{"compound": "MnRhCoGe", "space_group": "F-43m", "method": "DFT-PBEsol", "lattice constant a [Å]": 5.847, "lab value": "a = 5.89 Å (LiMgPdSn-type (Y-type) cubic Heusler, 300 K, powder XRD)"}